{"formula": "RbSO₂F", "sg": "P2₁/m, monoclinic", "case": "+2% equibiaxial strain in (001)", "xc": "HSE06@PBE", "computed energy gap [eV]": 5.76}
{"formula": "PdCoFe₂", "sg": "P4/mmm, tetragonal", "xc": "PBEsol", "mean atomic volume [Å³ per atom]": 12.1}
{"formula": "GaInYN₃", "sg": "C2/m, monoclinic", "xc": "PBEsol", "mean atomic volume [Å³ per atom]": 12.3}
{"formula": "MgZn3S2Te2", "sg": "P3m1", "xc": "PBEsol", "computed energy gap [eV]": 0.41}
{"formula": "SnHg₂PbO₅", "sg": "P3m1, trigonal", "xc": "revPBE+D3(BJ)", "DOS within ~0.2 eV of E_F [states/eV per atom]": 0.199}
{"formula": "Sn2C3Si3", "sg": "P3m1", "xc": "SevenNet-l3i5 (machine-learned potential)", "remark": "doubtful: it relaxed to a cell whose proportions differ from the given one's by over 8%", "formation energy per atom [eV/atom]": 0.45}
{"formula": "NiCo₃Si₈", "sg": "Cmmm, orthorhombic", "case": "(001) in-plane biaxial strain of +1.6%, no out-of-plane cell relaxation", "xc": "PBEsol", "DOS within ~0.4 eV of E_F [states/eV per atom]": 0.273, "total energy per atom referenced to zero strain [meV per atom]": 8.430, "mean in-plane stress σ_∥ (positive = tensile) [GPa]": 6.498}
{"formula": "TiRb₄Se₄", "sg": "P4̄3m, cubic", "xc": "PBEsol", "remark": "doubtful", "m_e* [m_0]": 1.65}
{"formula": "Mo₂TaSc", "sg": "P2/m, monoclinic", "case": "+2% equibiaxial strain in (001)", "xc": "LDA", "DOS within ~0.2 eV of E_F [states/eV per atom]": 1.045, "Fermi velocity averaged over the Fermi surface [10⁵ m/s]": 3.900}
{"formula": "NbP", "sg": "I4₁md, tetragonal", "case": "-1% equibiaxial strain in (001)", "xc": "PBEsol", "relative change in the (001) interplanar spacing [%]": 1.040}
{"formula": "Cu₂MgO₃", "sg": "Imm2, orthorhombic", "xc": "SevenNet-0 (machine-learned potential)", "mean atomic volume [Å³ per atom]": 11.8, "experiment": "Cu2MgO3 (Pmmn): volume 9.94 Å³/atom (diffraction)"}
{"formula": "Cd₂PCl", "sg": "P3m1, trigonal", "xc": "PBE+D4", "remark": "without LO-TO splitting", "maximum zone-center phonon frequency (no LO-TO splitting) [cm⁻¹]": 295}
{"formula": "Ti₂CaBaO₆", "sg": "Amm2, orthorhombic", "xc": "r2SCAN", "mean atomic volume [Å³ per atom]": 12.3}
{"formula": "In3AlP3As", "sg": "Amm2", "xc": "PBEsol", "mean atomic volume [Å³ per atom]": 24.7}
{"formula": "C15 Al₂Ca", "xc": "PBE+D4", "frequency of the lowest Γ-point optical mode (negative values denote imaginary frequencies) [cm⁻¹]": 180.7}
{"formula": "Rh₅Re₃", "sg": "Pmm2, orthorhombic", "xc": "PBEsol", "density [g cm⁻³]": 16.09, "avg. NN distance r_NN [Å]": 2.659, "a [Å]": 2.706, "lattice constant b [Å]": 4.327, "unit-cell edge length c [Å]": 9.460, "mean distance between the rhodium site and the 12 closest atoms [Å]": 2.694}
{"formula": "Ga₂MgS₂Se₂", "sg": "C2, monoclinic", "xc": "PBEsol", "harmonic average of the effective mass of holes over crystal directions [m_0]": 0.528}
{"formula": "WMoS4", "case": "sheet", "xc": "PBE", "avg. NN distance r_NN [Å]": 2.414, "thickness d from the bottommost to the topmost atom [Å]": 3.133, "a [Å]": 3.186, "lattice constant b [Å]": 5.519, "mean distance between the tungsten site and the 6 closest atoms [Å]": 2.415}
{"formula": "Sn₂LaRbO₆", "sg": "P4/mmm, tetragonal", "case": "(100) in-plane biaxial strain of +1.5%, no out-of-plane cell relaxation", "xc": "MACE-MPA-0 (machine-learned potential)", "total energy per atom referenced to zero strain [meV per atom]": 6.448, "mean in-plane stress σ_∥ (positive = tensile) [GPa]": 4.696}
{"formula": "ZrSiGe2", "sg": "Amm2", "xc": "PBE", "frequency of the lowest Γ-point optical mode (negative values denote imaginary frequencies) [cm⁻¹]": 68.78}
{"formula": "TaNbC₂", "sg": "P4/mmm, tetragonal", "xc": "r2SCAN", "DOS within ~0.2 eV of E_F [states/eV per atom]": 0.324, "Fermi velocity averaged over the Fermi surface [10⁵ m/s]": 8.960}
{"formula": "NiRuSi₂", "sg": "P2₁, monoclinic", "case": "uniaxially strained by -3% along [001]", "xc": "vdW-DF-cx", "total energy per atom referenced to zero strain [meV per atom]": 9.328, "uniaxial stress (tension positive) [GPa]": -8.394}
{"formula": "Ru₃GaC", "sg": "Pm3̄m, cubic", "xc": "PET-OMat-S (machine-learned potential)", "remark": "without LO-TO splitting", "maximum zone-center phonon frequency (no LO-TO splitting) [cm⁻¹]": 520}
{"formula": "SnGe₂SiO₈", "sg": "Imm2, orthorhombic", "xc": "MACE-MPA-0 (machine-learned potential)", "frequency of the lowest Γ-point optical mode (negative values denote imaginary frequencies) [cm⁻¹]": 130.5}
{"formula": "GaBO2S", "sg": "Ima2", "case": "+2.4% shear strain between [010] and [001]", "xc": "PBEsol", "remark": "doubtful", "harmonic average of the effective mass of holes over crystal directions [m_0]": 2.996}
{"formula": "TaSiC₂", "sg": "R3m, rhombohedral", "xc": "SCAN", "DOS within ~0.2 eV of E_F [states/eV per atom]": 0.373, "Fermi velocity averaged over the Fermi surface [10⁵ m/s]": 3.711}
{"formula": "B2 AlIr", "sg": "Pm-3m", "xc": "PBE", "density [g cm⁻³]": 13.27, "avg. NN distance r_NN [Å]": 2.612, "a [Å]": 3.016, "mean distance between the iridium site and the 8 closest atoms [Å]": 2.612, "experiment": "density 13.709 g/cm³ (X-ray), a = 2.983 Å (CsCl type)"}
{"formula": "Sn₄ZrS₈Se₂", "sg": "P3m1, trigonal", "case": "(0001) in-plane biaxial strain of +1.5%, no out-of-plane cell relaxation", "xc": "LDA", "computed energy gap [eV]": 0.65}
{"formula": "Si₃CO₈", "sg": "Cmmm, orthorhombic", "xc": "HSE06@PBE", "computed energy gap [eV]": 4.14}
{"formula": "NbMoPt6", "sg": "P-6m2", "xc": "SevenNet-0 (machine-learned potential)", "bulk modulus K [GPa]": 241}
{"formula": "VTiNb₂O₈", "sg": "Cm, monoclinic", "case": "-1.6% equibiaxial strain in (001)", "xc": "r2SCAN", "computed energy gap [eV]": 0.00}
{"formula": "3R-InCuO₂", "case": "(112̄0) in-plane biaxial strain of +2.25%, no out-of-plane cell relaxation", "xc": "PBE", "remark": "without LO-TO splitting", "maximum zone-center phonon frequency (no LO-TO splitting) [cm⁻¹]": 565, "experiment": "unstrained InCuO2 (3-layer polytype, R-3m): highest zone-centre phonon 678 cm⁻¹ (powder, Raman)"}